Simulation summary

At the PBEsol level, InAl3AsBi3 (Cm) (biaxially strained by +1.2% in the (001) plane) shows an average volume per atom of 31 Å³ per atom.
According to PBEsol, LaLuAl2O6 (R32) has an average volume per atom of 10 Å³ per atom.
According to PBE+U, sodium iron double molybdate (NaFeMo2O8) (C2/c) has an average volume per atom of 16 Å³ per atom.
According to LDA, ordered SnSe0.75S0.25 (Pm-3m) has an average volume per atom of 25 Å³ per atom.
According to EAM (force field), γ-TiCu (P4/nmm) (at 8 gigapascals) has an average volume per atom of 14 Å³ per atom. In experiments on TiCu (P4/nmm) at ambient pressure, the volume is 14.22 Å³/atom (diffraction).
At the MACE-MPA-0 (machine-learned potential) level, tantala (Ta2O5) (Cmmm) shows an average volume per atom of 14 Å³ per atom. In experiments on Ta2O5 (Pmmm), the volume is 12.73 Å³/atom (diffraction).
At the LDA level, SrCuOS (Pm) shows an average volume per atom of 17 Å³ per atom.
According to MACE-MPA-0 (machine-learned potential), In5N2P3 (Imm2) (-0.75% axial strain in the [100] direction) has an average volume per atom of 22 Å³ per atom.